At the PBE0@PBE level, hexagonal lithium peroxide ((0001) plane strained biaxially by +1.5%) shows a theoretical min. direct gap of 5.266 eV. Experimentally, unstrained LiO (P63/mmc) has an optical gap of 3.0 eV (powder, 295 K, UV/Vis diffuse reflectance).
At the GFN1-xTB (tight binding) level, SiSn in Fm-3m (-1.5% biaxial strain in the (001) plane) (remark: without LO-TO splitting) shows a maximum zone-center phonon frequency (no LO-TO splitting) of 337 cm-1.
According to LDA, SnSi$_{11}$ in R3 ((0001) plane strained biaxially by +1.5%) has a theoretical min. direct gap of 0.537 eV.
At the PET-OMat-S (machine-learned potential) level, marshite (copper(I) iodide) shows an incompressibility of 41 GPa. Experiment gives CuI (F-43m) a bulk modulus of 35.5 GPa.
At the PBE level, SrCaTi$_2$O$_6$ in Cmmm shows a theoretical min. direct gap of 2.123 eV.
At the PBE level, ordered Si$_{0.125}$Ge$_{0.875}$ in Amm2 shows a maximum first-shell bond length around germanium of 2.502 angstrom.
According to SevenNet-0 (machine-learned potential), RuNiSi$_2$ in Pmn2$_1$ has a cell volume per atom of 13.0 Å3/atom.
At the PBE level, TiWO$_5$ in Pmc2$_1$ ((001) plane strained biaxially by +2%) shows a strain energy per atom of 1.602 meV atom⁻¹ and a ⟨σ$_∥$⟩ (tension positive) of 1.010 GPa.
At the PBE level, cubic barium fluoride shows a softest optical mode frequency at q = 0 (negative if unstable) of 163.8 cm-1, a mean clamped-ion dielectric constant of 2.340, a static refractive index n(0) averaged over directions of 1.530 and a birefringence (n$_e$ − n$_o$) of 0.000. In the lab, it shows an electronic permittivity of 2.09 and a refractive index of 1.47 (transparent region).
According to PBEsol, Cr$_3$AlB$_4$ in Pmmm (uniaxial [010] strain of +3%) has a lattice constant a of 2.884 angstrom, a cell length b of 3.006 angstrom, a unit cell dimension c of 7.988 angstrom, a density of 5.424 g/cm^3, a mean distance to the closest neighbouring atom of 1.954 angstrom and a minimum first-shell distance around B of 1.731 angstrom. In experiments on Cr3AlB4 (Pmmm), a = 2.96, b = 2.98, c = 8.01 Å (diffraction, on the paper's own axes).
According to Stillinger-Weber (force field), ordered ZnS$_{0.8}$Se$_{0.2}$ in R3m has a Voigt–Reuss–Hill shear modulus of 27.09 GPa, an E$_{VRH}$ of 73.29 GPa, a C$_{11}$ of 118.4 GPa, a C$_{12}$ of 63.25 GPa, a C$_{13}$ of 63.37 GPa and a C$_{33}$ of 129.9 GPa.
At the PBEsol level, ordered WGe$_{0.8}$Si$_{1.2}$ in Cm ((001) plane strained biaxially by +2%) shows a D(E) averaged from about 0.4 eV below to about 0.4 eV above E$_F$ of 0.190 states/eV per atom, a strain energy per atom of 16.71 meV atom⁻¹ and a ⟨σ$_∥$⟩ (tension positive) of 9.132 GPa.
According to HSE06, α-manganese sulfide (remark: not the ground state) has a maximum atom-resolved spin moment of 4.531 μ_B. In experiments on MnS (Fm-3m), the ordered moment is 5 μB (α, for Mn, 4.2 K).
At the PBE level, MgTe in Fm-3m (remark: without LO-TO splitting) shows a maximum zone-center phonon frequency (no LO-TO splitting) of 141 cm-1. When MgTe (phase not stated) is measured, the zone-centre TO phonon is 235 cm⁻¹ (300 K, Raman spectroscopy).
At the PBEsol level, rock-salt titanium carbide shows a cell volume per atom of 9.9 Å3/atom. When it is measured, the volume is 10.13 Å³/atom (diffraction).
At the LDA level, ScNbAs$_2$ in P-6m2 (under 10 GPa pressure) shows a cell volume per atom of 17.1 Å3/atom.
At the r2SCAN level, PbCdSe2 in R3m shows a reciprocal of the direction-averaged inverse hole effective mass of 0.773 m_e.
At the PET-MAD-S 1.6 (machine-learned potential) level, W$_2$TeO$_9$ in Cmmm shows a Voigt–Reuss–Hill shear modulus of 117.6 GPa, an E$_{VRH}$ of 285.6 GPa, a ν (Hill average) of 0.214, a polycrystalline P-wave velocity of 7.353 km/s, an isotropic aggregate V$_S$ of 4.434 km/s and a Debye temperature (elastic) of 594.7 K.
At the PET-OMat-S (machine-learned potential) level, magnesium cobalt titanium oxide (MgCoTi2O6) in R3, rhombohedral (+1.2% [1-100] uniaxial strain) shows a strain energy per atom of 1.008 meV atom⁻¹ and a σ (uniaxial, tension positive) of 2.562 GPa.
According to PBEsol, cadmium metavanadate in Fm-3m (remark: doubtful: the gap is so narrow that the bands may be crossed or inverted) has a theoretical band gap of 0.04 eV.
At the LDA level, cassiterite (tin dioxide) (uniaxial [001] strain of +3%) shows a strain energy per atom of 10.04 meV atom⁻¹ and a σ (uniaxial, tension positive) of 8.985 GPa.
At the PBEsol level, RePtS$_2$Te$_2$ in Imm2 ((100) plane strained biaxially by -1%) shows a maximum first-shell bond length around rhenium of 2.786 angstrom and a perpendicular strain ε$_⊥$ along the (100) normal of 0.397 %.
At the LDA level, ordered Al$_{0.5}$In$_{1.5}$O$_3$ in R32 (R3 site ordering, fraction of unlike pairs = 38%) shows a theoretical band gap of 1.93 eV.
According to PET-OMat-S (machine-learned potential), Li$_6$CS in P-6m2 (biaxially strained by +3% in the (0001) plane, cell otherwise fixed) has a strain energy per atom of 7.615 meV atom⁻¹ and a ⟨σ$_∥$⟩ (tension positive) of 3.086 GPa.
According to PBE, Os$_2$HgZn$_4$Ga in R-3m has a cell volume per atom of 15.1 Å3/atom.
According to LDA, silica in P1 ((001) plane strained biaxially by -1%) (remark: doubtful) has a reciprocal of the direction-averaged inverse hole effective mass of 5.012 m_e.
At the r2SCAN level, rock-salt lanthanum arsenide in Fm-3m shows a cell volume per atom of 29.8 Å3/atom. Measurements on it find a volume of 28.72 Å³/atom (diffraction).
According to MACE-MPA-0+D3(BJ) (machine-learned potential), ordered Cd$_{0.2}$Hg$_{0.8}$Se in I-4m2 has a cell volume per atom of 29.6 Å3/atom.
At the PBE+U level, Mg$_2$NiOF$_4$ in Cmc2$_1$ shows a maximum atom-resolved spin moment of 1.820 μ_B.
According to LDA, a sheet of ZrSnS4 (on the lattice of ZrSnSe4) has a VBM depth below vacuum of 6.78 eV.
According to PBEsol, Mg$_3$BiPAs$_2$ in P-6m2 (under 0.5 GPa pressure) has a cell volume per atom of 28.8 Å3/atom.
At the GFN1-xTB (tight binding) level, Ga$_5$AlP$_6$ in Cm ((001) plane strained biaxially by +4.5%) shows a cell volume per atom of 23.5 Å3/atom.